First-principles data

Formula & Symmetry & System & Functional & Remark & Result & experiment \\
\hline
Cd2HgZn3Se6 & P3m1, trigonal & - & HSE06 & - & calculated smallest valence-to-conduction band gap at the same k-point 1.181 eV & - \\
CdAlSbSe & R3m & -1% biaxial strain in the (0001) plane & GW (G0W0@HSE06) & - & calculated smallest valence-to-conduction band gap at the same k-point 1.569 eV & - \\
Be3N2 & P63/mmc & +1.2% biaxial strain in the (0001) plane & HSE06 & - & calculated smallest valence-to-conduction band gap at the same k-point 6.071 eV; energy difference ΔE with respect to the unstrained lattice 3.595 meV atom⁻¹; ⟨σ∥⟩ (tension positive) 6.967 GPa & Be3N2 (Ia-3): band gap 3.8 eV (film, ellipsometry) \\
As2SSe2 & C2/m, monoclinic & - & HSE06+D3(BJ) & - & calculated smallest valence-to-conduction band gap at the same k-point 1.189 eV & - \\
Sr3Ag2Mg2P4 & P-3m1, trigonal & +1% biaxial strain in the (10-10) plane & CAM-B3LYP & - & calculated smallest valence-to-conduction band gap at the same k-point 3.696 eV; energy difference ΔE with respect to the unstrained lattice 1.497 meV atom⁻¹; ⟨σ∥⟩ (tension positive) 1.197 GPa & - \\
HfSi2C3 & P3m1, trigonal & - & HSE12s & - & calculated smallest valence-to-conduction band gap at the same k-point 1.764 eV & - \\
Cs2Cd2SSe2 & C2/m, monoclinic & -1% biaxial strain in the (100) plane & r2SCAN & - & calculated smallest valence-to-conduction band gap at the same k-point 1.843 eV & - \\
HfPtS2Se2 & C2/m & - & HISS+SOC & - & calculated smallest valence-to-conduction band gap at the same k-point 1.491 eV & - \\
ScZnPO & R-3m, rhombohedral & - & Hartree-Fock+SOC & - & calculated smallest valence-to-conduction band gap at the same k-point 7.144 eV & - \\
CdZn3O4 & P-4m2, tetragonal & +0.5% uniaxial strain along [001] & HSE06 & - & calculated smallest valence-to-conduction band gap at the same k-point 1.816 eV; energy difference ΔE with respect to the unstrained lattice 0.055 meV atom⁻¹; axial stress under uniaxial loading (tensile positive) 0.278 GPa & CdZn3O4 (alloy, P63mc): band gap 2.46 eV (film, near-band-edge luminescence) \\
ScNaTe2 & R3m, rhombohedral & - & PBEsol & - & calculated smallest valence-to-conduction band gap at the same k-point 1.050 eV & - \\
InAlBAs3 & Pmn21, orthorhombic & - & SCAN & - & calculated smallest valence-to-conduction band gap at the same k-point 0.663 eV & - \\
InGaBAlP4 & Pm & -2.4% uniaxial strain along [001] & HSE06 & - & calculated smallest valence-to-conduction band gap at the same k-point 1.264 eV; energy difference ΔE with respect to the unstrained lattice 5.592 meV atom⁻¹; axial stress under uniaxial loading (tensile positive) -3.831 GPa & - \\
Si5C & I-4m2 & on the lattice of Ge5C & HSE06 & doubtful & calculated smallest valence-to-conduction band gap at the same k-point 0.304 eV & - \\
LuCoH6 & R-3m, rhombohedral & +0.75% biaxial strain in the (0001) plane & HSE06 & - & calculated smallest valence-to-conduction band gap at the same k-point 3.375 eV & - \\
α-copper indium diselenide & - & - & HSE06 & - & calculated smallest valence-to-conduction band gap at the same k-point 0.836 eV & band gap 1.04 eV (chalcopyrite, 300 K) \\
InGa3Al2As6 & Pmm2 & - & HSE06 & - & calculated smallest valence-to-conduction band gap at the same k-point 1.396 eV & - \\
Sr2ZnO3 & Immm, orthorhombic & - & PBEsol & - & calculated smallest valence-to-conduction band gap at the same k-point 1.049 eV & - \\
MgZnO2 & P4/nmm, tetragonal & -3% biaxial strain in the (001) plane, other dimensions held & DD-RSH-CAM & - & calculated smallest valence-to-conduction band gap at the same k-point 6.659 eV & MgZnO2 (alloy, P63mc): band gap 4.5 eV (film) \\
In2Al3N5 & R3m, rhombohedral & +2% biaxial strain in the (0001) plane & r2SCAN & - & calculated smallest valence-to-conduction band gap at the same k-point 1.443 eV & - \\
Cd2Zn3S4Te & R3m, rhombohedral & - & r2SCAN & doubtful: the gap is so narrow that the bands may be crossed or inverted & calculated smallest valence-to-conduction band gap at the same k-point 0.037 eV & - \\
zircon-type hafnium silicate & - & -3% uniaxial strain along [110] & mBJ & - & calculated smallest valence-to-conduction band gap at the same k-point 7.368 eV & - \\
Sr2ZrTiO6 & C2/m, monoclinic & - & PBE0 & - & calculated smallest valence-to-conduction band gap at the same k-point 4.979 eV & - \\
LuNbN2 & P63/mmc, hexagonal & - & r2SCAN & - & calculated smallest valence-to-conduction band gap at the same k-point 0.344 eV & - \\